Simulation summary

DFT-r2SCAN run on (101)-oriented Ti5Mn4Fe surface (No. 123), thickness t = 8.6 Å (remark: doubtful) finished: mean nearest-neighbour distance = 2.535 Å, separation of the film's two opposite outermost atomic planes = 8.687 Å, separation of the closest pair of atoms = 2.454 Å
GFN1-xTB (tight binding) run on TiMo2Se6 (P3m1), As substituting for Se (site 6 of 6), 1 in 24 (remark: doubtful: it relaxed to a cell whose proportions differ from the given one's by over 8%) finished: DOS within ~0.4 eV of EF = 0.597 states/eV per atom
MACE-MPA-0 (machine-learned potential) run on TiMo2CrC4 (No. 25) finished: volume per atom = 9.9 Å3/atom
SCAN run on SrTiO3 (No. 11) finished: theoretical smallest direct gap = 4.699 eV [experiment: SrTiO3 (cubic perovskite, Pm-3m): smallest direct gap = 3.77 eV (single crystal, 300 K, spectroscopic ellipsometry)]
DFT-HSE06 run on Sc2TaNbO8 (No. 5) finished: theoretical widest gap in the density of states around EF = 5.025 eV, theoretical energy separation between the highest filled and lowest empty states = 5.025 eV
DFT-PBEsol run on Hf3AlC2 MAX phase (No. 194), neutral V_Hf (3-fold site), cell size N_atoms = 36 finished: DOS within ~0.4 eV of EF = 0.318 states/eV per atom
PBEsol+DMFT run on ε-Fe5Al8, Cr_Fe (13-fold site), 1/10 substitution finished: largest persistent d-electron local moment in the paramagnet = 2.448 μ_B, max. d-shell μ_inst = 2.987 μ_B
DFT-r2SCAN run on BaAuSn (P-6m2), (11-20) surface, 12.2 Å film finished: surface formation energy = 0.70 J/m²
DFT-PBEsol run on In2GaP3 (No. 31), neutral P_In (site 1 of 2), 24-atom supercell, elemental reference states finished: formation energy E_f = 2.10 eV
DFT-r2SCAN run on Nb (No. 194), substitutional vanadium impurity (16-fold site), 1/36 substitution finished: substitutional energy = 1.14 eV
HISS run on (111)-oriented L12 YbIn3 surface, thickness t = 13.2 Å finished: theoretical E_gap = 0.00 eV
AM05 run on Mg2VRh5B2 (No. 127), Ta_V, 1/4 substitution finished: DOS within ~0.4 eV of EF = 0.404 states/eV per atom, spin polarisation of the electronic states near the Fermi level = 16.13 %, total spin magnetic moment of the cell = 1.551 μ_B, largest atomic spin magnetic moment = 0.572 μ_B
DFT (LDA) run on In5Al3P8 (Cm), As substituting for P (site 1 of 8), 1 in 16 finished: theoretical widest gap in the density of states around EF = 1.062 eV, theoretical energy separation between the highest filled and lowest empty states = 1.062 eV
SevenNet-l3i5 (machine-learned potential) run on Ag2CuSnSe4 (I-42m) finished: elastic stiffness c44 = 16.79 GPa, νH = 0.398, vL (polycrystal) = 3.349 km s⁻¹, aggregate shear-wave velocity VS = 1.377 km s⁻¹, Debye temperature from elastic constants = 155.8 K
PET-OMat-S (machine-learned potential) run on AlB2-type ScB2 (No. 191), C_B, 1/16 substitution finished: substitutional energy = 0.41 eV
DFT-HSE06 run on lithium niobate-type MgTiO3, Cu_Mg, 1/8 substitution (remark: doubtful) finished: theoretical widest gap in the density of states around EF = 3.403 eV [experiment: undoped MgTiO3 (R-3): band gap = 3.7 eV (298 K)]